Simulation summary

NbReTe₄ (P6̄m2), at 4 GPa; rev-vdW-DF2; density of states within about 0.2 eV of the Fermi level: 0.817 states/eV per atom
Ni₃SeO₆ (R3); DFT (PBEsol) (remark: not the ground state); formation energy: -0.7 eV/atom
Cu₅Tl₃O₄ (Cm); DFT (PBEsol) (remark: doubtful: the gap is so narrow that the bands may be inverted); hole mass (harmonic mean over directions): 0.486 m_e
shandite (Pb₂Ni₃S₂), same cell size and shape as Rh₃Pb₂S₂; DFT (PBEsol); mean distance to the nearest neighbour: 2.362 Å; mean distance from the Ni site to its 2 nearest neighbours: 2.170 Å
Hf4ZrO10 (C2/m), at 5 GPa; WC; calculated smallest direct gap: 3.650 eV
GeBiSbTe₄, two-dimensional (2D) nanosheet; DFT (PBE); lattice constant a: 4.298 Å; mean distance to the nearest neighbour: 3.005 Å; height between the outermost atoms: 11.22 Å; shortest distance from Te to its first shell of neighbours: 2.845 Å; longest distance from Te to its first shell of neighbours: 3.312 Å
GeSi3O8 (C2/m), -1% biaxial strain in the (100) plane; HSE06@PBE; calculated smallest direct gap: 6.133 eV
SiSe2 (P3121); DFT-LDA; volume: 24 Å³/atom [experiment: SiSe2 (Ibam): volume = 28.28 Å³/atom (diffraction)]
ReC₂ (P6₃/mmc); DFT-LDA; calculated band gap: 0.0 eV
ordered ZnS₀.₅Te₀.₅ (P3m1), at 1 GPa; DFT-LDA (remark: doubtful: the gap is so narrow that the bands may be crossed or inverted); calculated band gap: 0.1 eV [experiment: ZnS0.5Te0.5 (alloy) at ambient pressure: band gap = 2.36 eV]
MnHfSr₂O₆ (P4/mmm), uniaxially strained by +3% along [100]; DFT (PBEsol) (remark: not the ground state); lattice constant c: 7.754 Å; density: 6.632 g/cm³; mean distance to the nearest neighbour: 2.090 Å; shortest distance from O to its first shell of neighbours: 1.825 Å; longest distance from O to its first shell of neighbours: 2.054 Å; mean transverse strain: -0.531 %
GaAlAsP (Pm), -1.5% uniaxial strain along [010]; GFN1-xTB (tight binding); energy relative to the unstrained cell: 1.484 meV/atom; uniaxial stress, positive in tension: -1.455 GPa
BaCaCd2O4 (P4/mmm); SevenNet-0 (machine-learned potential); volume: 16 Å³/atom
MnCdSeTe (R3m), +2% strain along [0001], no Poisson relaxation; PBE+U (remark: not the ground state); electron effective mass: 0.08 m_e
Ga4PAs2Sb (Pm), -2.4% biaxial strain in the (001) plane; DFT (PBE) (remark: doubtful: the gap is so narrow that the bands may be crossed or inverted); calculated band gap: 0.0 eV
TiF₃, two-dimensional (2D) nanosheet, biaxial strain ε∥ = +2%; DFT (r2SCAN); magnetic moment: 0.2 μB/atom